Crystal; Symmetry; System; experimental value; Method; Remark; Result
Li4TaBiNb2O12; R3; -; -; PBEsol; -; "ρ_calc 6.144 g/cm3; mean NN distance 1.950 Å; a-axis length 5.176 Å; lattice parameter c 27.80 Å; Ta–neighbour distance averaged over the 6 closest atoms 1.992 Å; Bi–neighbour distance averaged over the 6 closest atoms 2.107 Å"
(100) rutile TiO2 surface; -; 6.9 Å thin film; TiO2 (rutile, P42/mnm): electron affinity = 4 eV; rSCAN; -; electron affinity 5.8 eV
PbAs2O6; P-31m; -; -; PBEsol; -; cell volume per atom 13 Å^3/atom
(010) In2Sn surface; C2/m; 8.4 Å thin film; -; PBEsol; -; work function φ 4.0 eV
NaAsF6; -; (001) film, slab thickness of about 8 Å, surface indexed in the ordered cell; -; LDA; -; electron affinity 5.1 eV
PbF2; R-3m; point defect S_F, 1-in-16 doping, with -3% equibiaxial strain parallel to (111); -; SevenNet-0 (machine-learned potential); -; energy of substitution 4.3 eV
(010) ordered In0.5Ga0.5N surface; Cm; 5.0 Å thin film; -; PET-OMAD-S (machine-learned potential); -; surface energy 1.6 J m-2
Pb2SeSO6; -; sheet; -; MACE-MPA-0 (machine-learned potential); -; enthalpy of formation -1.2 eV atom⁻¹
ordered GaP0.8As0.2; Cm; point defect Mg_Ga (site 2 of 5), 1-in-15 replacement; -; PBEsol; -; "a-axis length 12.93 Å; b 3.876 Å; lattice parameter c 9.528 Å; mean distance between the dopant and its 4 nearest neighbours 2.480 Å; ΔV/V (per-atom volumes) 1.138 %"
antifluorite K2O; Fm-3m; (110) surface, 11.2 Å film; -; PBEsol; -; surface energy 0.4 J m-2
(100) ordered ZnS0.6Te0.4 surface; C2; 17.8 Å thin film; -; PBEsol; -; computed electronic band gap 1.2 eV
(010) SnGeSb2Te5 surface; Cm; 12.4 Å thin film; -; PBE; -; valence band maximum below the vacuum level 4.5 eV
Pt2Ni3; -; (100) film, roughly 8 Å in thickness, corresponding to a {211} face of the cubic parent; -; LDA; -; net spin moment 0.6 μ_B/atom
FeCo2Pd; P4mm; -; -; PET-OMat-S (machine-learned potential); -; "Voigt–Reuss–Hill shear modulus 69.29 GPa; polycrystalline Young's modulus (Hill) 182.5 GPa; second-order elastic constant C11 275.6 GPa; second-order elastic constant C12 69.53 GPa; second-order elastic constant C13 145.3 GPa; second-order elastic constant C33 227.0 GPa"
(0001) D019 Fe3Ga surface; -; 6.2 Å thin film; -; PBEsol; -; net spin moment 1.7 μ_B/atom
MnCoS2; R-3m; -; -; PBEsol; -; "electronic density of states near the Fermi level (within about 0.2 eV) 0.627 states/eV per atom; average Fermi velocity 3.784 10⁵ m/s; spin polarization near the Fermi level -6.96 %; largest on-site spin moment 4.006 μB"
ordered AgAl0.5Ga0.5Te2; I-4; neutral point defect Al_i, pure-element reservoirs, 32-atom supercell; -; LDA; doubtful: it includes the strain energy of another functional's geometry; defect formation enthalpy ΔHf 1.5 eV
GaS; P-6m2; sheet, 4-layer slab; -; LDA; -; electron affinity 4.0 eV
(001) CuAl5 surface; P2/m; 13.3 Å thin film; -; PW91; doubtful: it includes the strain energy of another functional's geometry; surface energy 0.8 J m-2
Sn2WCrS8; Pmm2; -; -; optB88-vdW; -; electronic density of states near the Fermi level (within about 0.4 eV) 0.404 states/eV per atom
B11 TiCu; -; -; formation enthalpy = -22.2 kJ/mol (powder, calorimetry); PBEsol; -; enthalpy of formation -0.1 eV atom⁻¹
VTiO4; Cmmm; -; -; PBEsol; -; "electronic density of states near the Fermi level (within about 0.2 eV) 0.461 states/eV per atom; spin polarization near the Fermi level 97.36 %; largest on-site spin moment 0.735 μB"
ordered In0.375Ga0.625Te0.375Se0.625; P3m1; neutral point defect In_Ga (site 2 of 5), pure-element reservoirs, 48-atom supercell; -; r²SCAN+rVV10; doubtful: it includes the strain energy of another functional's geometry; defect formation enthalpy ΔHf -0.1 eV
(11-20) PtCuAl3 surface; P3m1; 6.4 Å thin film; -; LDA; doubtful: it includes the strain energy of another functional's geometry; surface energy 1.6 J m-2
(110) zincblende ZnS surface; -; 3.9 Å thin film; bulk ZnS (sphalerite, F-43m): band gap = 3.7 eV (0 K); HSE06@PBE; -; computed lowest direct band-gap energy E_dir 3.942 eV
ZnSiS3; R3m; -; -; PBEsol; -; computed electronic band gap 0.0 eV
cubic AlN; F-43m; -; -; r2SCAN; -; highest Gamma-point phonon wavenumber of the calculated cell 728.4 1/cm
(110) Al2MnCu surface; P4/mmm; 6.0 Å thin film; -; PBE; -; net spin moment 0.7 μ_B/atom
L10 PdPt; P4/mmm; (101) surface, 9.0 Å film; -; PBE; doubtful; electronic density of states near the Fermi level (within about 0.2 eV) 1.945 states/eV per atom
(110) NaFeF3 surface; Cmcm; 9.0 Å thin film; -; r²SCAN+rVV10; doubtful: differences from other cells or methods may come from unequal k-meshes, smearings or other settings; largest on-site spin moment 3.471 μB
ordered In0.5Ga0.5Al2ScO6; P-1; -; -; r2SCAN; -; directional harmonic mean hole mass ⟨1/mh*⟩⁻¹ 1.380 m₀
W6Re; P-1; point defect Mo_Re, 1-in-4 replacement; -; SevenNet-0 (machine-learned potential); -; energy of substitution 0.3 eV